{"compound": "Ba2Cu2S5Th", "space_group": "C2/m, #12", "system": "S_Cu^{0}, 30 atoms per supercell", "method": "DSH", "remark": "doubtful", "calculated largest energy gap near the Fermi level [eV]": 1.838, "measured": "undoped Ba2Cu2S5Th (C2/m): band gap 1.86 eV (single crystal, single-crystal optical measurement)"}
{"compound": "CGe4Sn", "space_group": "Cm, #8", "method": "PET-OMAD-S (machine-learned potential)", "Debye temperature derived from elastic moduli [K]": 320.1}
{"compound": "BST 50/50", "space_group": "Fm-3m, #225", "method": "PBEsol", "density [g/cm3]": 5.675, "⟨d_NN⟩ [Å]": 2.131, "a-axis lattice constant [Å]": 7.871, "avg. distance from Sr to its 12 NNs [Å]": 2.783, "avg. distance from Ba to its 12 NNs [Å]": 2.783}
{"compound": "Al2NiPt", "system": "thin film exposing the (110) face, roughly 8 Å in thickness, outermost Al sites occupied by Ti", "method": "PBEsol", "electron work function [eV]": 4.14}
{"compound": "Ag3BiCa4", "space_group": "R-3m, #166", "method": "TM", "average DOS within approximately ±0.4 eV of the Fermi level [states/eV per atom]": 0.538}
{"compound": "β-indium(II) selenide", "space_group": "P63/mmc, #194", "system": "V_In^{0}, 32 atoms per supercell", "method": "rev-vdW-DF2", "remark": "doubtful: the moment doesn't fit the electron count, so bands are partly filled on this k-mesh", "net spin magnetization integrated over the cell [Bohr magnetons]": 0.554, "maximum local spin moment [Bohr magnetons]": 0.040}
{"compound": "tetragonal caesium perrhenate(001) surface", "space_group": "I41/amd, #141", "system": "14.7 Å thin film", "method": "r2SCAN", "⟨d_NN⟩ [Å]": 1.964, "z_max − z_min of the slab's atomic positions [Å]": 12.98, "min. internuclear distance [Å]": 1.738}
{"compound": "SrGe2P2", "space_group": "R-3m", "system": "C substituting for P, 1 in 14", "method": "r2SCAN+rVV10", "substitution energy [eV]": 2.46}
{"compound": "AlZn3", "space_group": "P4/mmm, #123", "system": "V_Zn^{0} (next to 4 Al and 8 Zn), aluminum-rich, 32 atoms/cell", "method": "LDA", "remark": "doubtful: it includes the strain energy of another functional's geometry", "E_f [eV]": 0.48}
{"compound": "CaGaSiZn2", "system": "thin film exposing the (100) face, around 8 Å in thickness, indices relative to the ordered structure's axes, outermost Ca exchanged for Ba", "method": "optB88-vdW", "electron work function [eV]": 3.05}
{"compound": "θ-MnN", "space_group": "I4/mmm", "system": "Cr substituting for Mn, 1 in 16", "method": "HSE06", "average DOS within approximately ±0.4 eV of the Fermi level [states/eV per atom]": 0.192, "spin polarization near the Fermi level [%]": 7.66, "net spin magnetization integrated over the cell [Bohr magnetons]": 0.992, "maximum local spin moment [Bohr magnetons]": 3.866}
{"compound": "GeInS3", "space_group": "C2/m, #12", "system": "atomically thin sheet, 1-layer-thick film", "method": "r2SCAN+D3(BJ)-ATM", "calculated minimum direct band gap [eV]": 1.500}
{"compound": "thortveitite (Sc2Si2O7)", "space_group": "C2/m", "system": "Bi substituting for Si, 1 in 8", "method": "r2SCAN", "a-axis lattice constant [Å]": 6.519, "unit-cell parameter b [Å]": 8.609, "unit-cell parameter c [Å]": 4.775, "⟨d_NN⟩ (dopant site, 4-fold coordination) [Å]": 2.075, "relative change in mean atomic volume [%]": 3.030}
{"compound": "Al3Ga2N2P3", "space_group": "P1, #1", "system": "Ga_Al^{0} (site 2 of 3), 30-site supercell, all Δμ = 0 relative to the elemental phases", "method": "SevenNet-l3i5 (machine-learned potential)", "E_f [eV]": 0.86}
{"compound": "H4NI", "space_group": "P4/nmm", "system": "Te substituting for I, 1 in 8", "method": "r2SCAN+D3(BJ)", "calculated largest energy gap near the Fermi level [eV]": 2.680, "calculated occupied-unoccupied gap [eV]": 0.523}
{"compound": "Ta3Nb4C3N4", "space_group": "P3m1", "method": "PET-OMat-S (machine-learned potential)", "bulk modulus B_0 [GPa]": 302}
{"compound": "hexagonal InGaO3", "space_group": "P63/mmc", "method": "r2SCAN", "a-axis lattice constant [Å]": 3.321, "unit-cell parameter c [Å]": 12.04, "measured": "a = 3.31, c = 12.039 Å (diffraction)"}
{"compound": "Ge2C", "space_group": "I41/amd", "system": "(110) surface, 11.0 Å film", "method": "rMS-RPBEl", "calculated electronic band gap [eV]": 0.00}
{"compound": "AgBr4ClPb2(100) surface", "space_group": "C2/m, #12", "system": "17.8 Å thin film", "method": "PBEsol", "⟨d_NN⟩ [Å]": 2.803, "z_max − z_min of the slab's atomic positions [Å]": 17.71, "min. internuclear distance [Å]": 2.546}
{"compound": "Ag2Se3Sn", "space_group": "Fdd2, #43", "system": "V_Se^{0} (site 1 of 3), 24-site supercell, all Δμ = 0 relative to the elemental phases", "method": "HSE06", "remark": "doubtful: it includes the strain energy of another functional's geometry", "E_f [eV]": 1.84}
{"compound": "gadolinium tritelluride", "space_group": "Cmcm, #63", "system": "atomically thin sheet, layer count 2", "method": "r2SCAN+D3(BJ)", "remark": "doubtful", "average DOS within approximately ±0.2 eV of the Fermi level [states/eV per atom]": 0.233, "spin polarization near the Fermi level [%]": 1.26}
{"compound": "CdSnTe4Zn2(100) surface", "space_group": "I-4, #82", "system": "16.3 Å thin film", "method": "r2SCAN+rVV10", "specific surface energy [J/m²]": 0.33}
{"compound": "Zr2NbPd", "space_group": "P4/mmm", "system": "(110) surface, 9.5 Å film", "method": "r2SCAN+SOC", "average DOS within approximately ±0.2 eV of the Fermi level [states/eV per atom]": 1.121}
{"compound": "kesterite Cu2ZnGeS4", "space_group": "I-4", "system": "Ga substituting for Ge, 1 in 4", "method": "r2SCAN", "substitution energy [eV]": -0.80}